Simulation summary

Q: What does HSE06 hybrid DFT give for the (100) surface of Cu8Si in I4/mmm (7.5 Å film)?
A: The work function Φ is 4.34 eV.

Task: estimate the DFT-LDA result for the Ti(Cd) defect in cadmoselite (CdSe) (12.5% Ti substitution) (remark: doubtful: the moment doesn't fit the electron count, so bands are partly filled on this k-mesh).
Answer: M_tot per cell 1.825 μB and maximum site-projected spin moment 1.708 μB

Task: estimate the PET-OMAD-S (machine-learned potential) result for the (100) surface of Ta2NbSi2 in P4/mbm (6.7 Å film).
Answer: surface formation energy 2.68 J/m2

Task: estimate the DFT (PBEsol) result for intermetallic Pd₃InSn in C2/m.
Answer: bulk modulus B0 141 GPa

Q: What does r2SCAN+SOC give for the Au(Ir)[0] defect in intermetallic Ir₂AuZn₃ in Cmmm (24-atom supercell, elemental reference states) (remark: doubtful: it includes the strain energy of another functional's geometry)?
A: The ΔEf is 0.24 eV.

Task: estimate the HISS result for the P(As) defect in CuGeAsS in R3m (25% P substitution).
Answer: mean density of states in a window of roughly ±0.4 eV centred on EF 0.006 states/eV per atom

Task: estimate the PBEsol0 result for a neutral O interstitial in AgCuF6 in P312 (24-atom cell).
Answer: theoretical max. energy gap near EF 2.680 eV, theoretical HOMO-LUMO energy gap ΔEHL 2.680 eV, M_tot per cell 0.000 μB and maximum site-projected spin moment 1.242 μB

Q: What does r2SCAN meta-GGA give for the Be(Ge) defect in hafnium germanide Hf₅Ge₃ in P6₃/mcm (substituted fraction x = 1/12)?
A: The a-axis length is 7.933 Å, the unit-cell parameter c is 5.540 Å, the average nearest-neighbor distance at the 11-coordinate dopant site is 2.874 Å and the relative change in volume per atom is -0.573 %.

Q: What does optPBE-vdW give for the Ge(Ni)[0] defect in nickel hafnium germanide Ni₂HfGe₂ in I4/mmm (25-site supercell)?
A: The mean density of states in a window of roughly ±0.4 eV centred on EF is 0.415 states/eV per atom.

Q: What does sX-LDA give for the magnesium zinc telluride MgZn₅Te₆ in P3m1?
A: The theoretical max. energy gap near EF is 2.024 eV and the theoretical HOMO-LUMO energy gap ΔEHL is 2.024 eV.

Q: What does r2SCAN meta-GGA give for the C(N)[0] defect in NiCN₂ in Cmcm (32-site supercell) (remark: doubtful)?
A: The M_tot per cell is 0.942 μB.

Task: estimate the r2SCAN+D4 result for the Ga(Al) defect (site 2 of 5) in InAl₅P₂Sb₄ in Cm (20% Ga substitution).
Answer: theoretical max. energy gap near EF 0.275 eV and theoretical HOMO-LUMO energy gap ΔEHL 0.275 eV

Task: estimate the BEEF-vdW result for the Cu(Ir) defect in L12 TiIr₃ (substituted fraction x = 1/24).
Answer: mean density of states in a window of roughly ±0.4 eV centred on EF 0.722 states/eV per atom

Task: estimate the SCAN+rVV10 result for Pb substituting for Zr in Hf3Zr2CN4 in C2/m (1 in 6).
Answer: mean density of states in a window of roughly ±0.4 eV centred on EF 0.257 states/eV per atom

Q: What does PBEsol+D3 give for the Al(Ga) defect (site 1 of 2) in indium gallium selenide InGaSe₂ in R3m (substituted fraction x = 1/8) (remark: doubtful: it includes the strain energy of another functional's geometry)?
A: The substitutional energy is -0.21 eV.

Q: What does SevenNet-0 (machine-learned potential) give for the Fe(Al) defect (next to 6 Al, 1 Co, 1 Cu and 3 Rh) in intermetallic RhCoCu₂Al₆ in P3m1 (substituted fraction x = 1/18)?
A: The substitutional energy is 1.25 eV.

Q: What does PET-OMat-S+D3(BJ) (machine-learned potential) give for the rubidium platinum sulfide RbPt₂S₃ in R3̄m?
A: The isotropic shear modulus μ (Hill approximation) is 18.09 GPa, the Young's modulus (Voigt–Reuss–Hill average) is 46.49 GPa, the elastic stiffness coefficient c11 is 90.15 GPa, the elastic stiffness coefficient c12 is 30.36 GPa, the elastic stiffness coefficient c13 is 18.30 GPa and the elastic stiffness coefficient c33 is 40.11 GPa.

Task: estimate the SCAN result for the (112̄0) surface plane of indium gallium aluminum arsenide InGaAlAs₃ in P3m1 (t_film = 4.1 Å).
Answer: ionization potential 5.54 eV

Q: What does HSE03 give for a sheet of YTeBr in Pmmn (1-layer-thick film)?
A: The theoretical min. direct gap is 2.140 eV.

Task: estimate the r2SCAN meta-GGA result for Sr substituting for Ba in BaMg2 in P63/mmc (1 in 12).
Answer: a-axis length 6.639 Å, unit-cell parameter c 10.55 Å, average nearest-neighbor distance at the 16-coordinate dopant site 3.882 Å and relative change in volume per atom -0.602 %

Q: What does DFT-LDA give for the Va(Ti)[0] defect (site 3 of 5) in zirconium titanium carbide ZrTi₇C₄ in Pm (36-site supercell)?
A: The mean density of states in a window of roughly ±0.4 eV centred on EF is 0.680 states/eV per atom.

Q: What does B3LYP give for the Sn(As) defect in chalcopyrite MgSiAs₂ (12.5% Sn substitution) (remark: doubtful: the cell isn't fully relaxed)?
A: The theoretical max. energy gap near EF is 0.484 eV, the theoretical HOMO-LUMO energy gap ΔEHL is 0.000 eV, the M_tot per cell is 0.500 μB and the maximum site-projected spin moment is 0.118 μB.
As measured, undoped MgSiAs2 (I-42d) has a band gap of 1.83 eV.

Q: What does r2SCAN meta-GGA give for the Si(P) defect in sodium thorium phosphide Na₂ThP₂ in P3̄m1 (substituted fraction x = 1/18)?
A: The M_tot per cell is 1 μB and the maximum site-projected spin moment is 0.361 μB.

Task: estimate the HSE06 hybrid DFT result for intermetallic Zr₄Au₄Al₃Ga in P4̄3m.
Answer: mean atomic volume 20.6 Å3/atom